Calculated properties

NaLuS2 (space group R-3m)
functional: r²SCAN+U ΔSCF, scaled to measurement
estimated lowest 4f→5d absorption energy of Ce³⁺: 2.40 eV

LuYO2(O2) (space group Cm)
functional: r²SCAN+U ΔSCF, scaled to measurement
estimated lowest 4f→5d absorption energy of Ce³⁺: 2.90 eV

Ca2AlO3Br (space group P4/nmm)
functional: r²SCAN+U ΔSCF, scaled to measurement
estimated lowest 4f→5d absorption energy of Ce³⁺: 3.42 eV

Na3La9O3(BO3)8 (space group P-62m)
functional: r²SCAN+U ΔSCF, scaled to measurement
estimated lowest 4f→5d absorption energy of Ce³⁺: 3.20 eV

Sr4Al6O13 (space group I-43m)
functional: r²SCAN+U ΔSCF, scaled to measurement
estimated lowest 4f→5d absorption energy of Ce³⁺: 3.76 eV

Y3ScO6 (space group Ia-3)
functional: r²SCAN+U ΔSCF, scaled to measurement
estimated lowest 4f→5d absorption energy of Ce³⁺: 2.49 eV

orthorhombic CaHfO3 (space group Pnma)
functional: PBEsol ΔSCF, scaled to measurement
estimated lowest 4f→5d absorption energy of Ce³⁺: 3.78 eV

La4Ga2O9 (space group P21/c), site: La4
functional: PBEsol ΔSCF, scaled to measurement
estimated lowest 4f→5d absorption energy of Ce³⁺: 3.12 eV

SrY2F8 (space group C2/m)
functional: PBEsol ΔSCF, scaled to measurement
estimated lowest 4f→5d absorption energy of Ce³⁺: 3.97 eV

NaCaLuF6 (space group P3)
functional: r²SCAN+U ΔSCF, scaled to measurement
estimated lowest 4f→5d absorption energy of Ce³⁺: 5.07 eV

BaHI (space group P4/nmm)
functional: r²SCAN+U ΔSCF, scaled to measurement
estimated lowest 4f→5d absorption energy of Ce³⁺: 3.20 eV

Y4Zr3O12 (space group P-1)
functional: PBEsol ΔSCF, scaled to measurement
estimated lowest 4f→5d absorption energy of Ce³⁺: 2.90 eV